| Crystal | Space group | System | Method | Theoretical least direct gap [eV] | experiment |
|---|---|---|---|---|---|
| cubic SrF2 | Fm-3m | on the r2SCAN structure | HSE06 | 9.12 | - |
| xenotime YPO4 | I41/amd | - | HSE06+D3 | 8.18 | optical gap 8.55 eV (powder, 7 K, exciton peak in VUV luminescence excitation spectrum) |
| CuSe<sub>3</sub>Br | Pmna, orthorhombic | - | r2SCAN0 | 3.19 | - |
| gamma-CuBr | F-43m | on the r2SCAN structure | DD-RSH-CAM with spin-orbit coupling | 3.70 | band gap 3.07 eV (1.6 K) |
| monoclinic NaSbS2 | C2/c | on the r2SCAN structure | LC-ωPBE | 5.85 | NaSbS2 (alloy, Fm-3m): smallest direct gap 2.0 eV (film, optical absorption) |
| diamond (carbon) | - | structure relaxed at the r²SCAN level | r2SCAN0 | 7.85 | smallest direct gap 7.3 eV (ultraviolet reflectance with Kramers-Kronig analysis) |
| BaZnF<sub>4</sub> (barium zinc fluoride) | Cmc2<sub>1</sub>, orthorhombic | - | r2SCANh | 6.63 | - |
| rubidium copper zirconium sulfide (RbCuZrS<sub>3</sub>) | Cmcm, orthorhombic | structure relaxed at the r²SCAN level | r2SCAN0 | 2.37 | band gap 1.44 eV (diffuse reflectance) |
| barite-type strontium sulphate | - | - | r2SCAN0 | 9.54 | - |
| Yb2Ti2O7 | Fd-3m | - | r2SCAN0 | 5.60 | - |
| wurtzite-stannite copper cadmium germanium sulfide | - | - | r2SCAN0 | 2.71 | band gap 2.05 eV (orthorhombic wurtzite-like, quoted from earlier experiment) |
| SrGa<sub>2</sub>S<sub>4</sub> (strontium gallium sulfide) | Fddd, orthorhombic | structure relaxed at the r²SCAN level | PBE0 | 4.72 | - |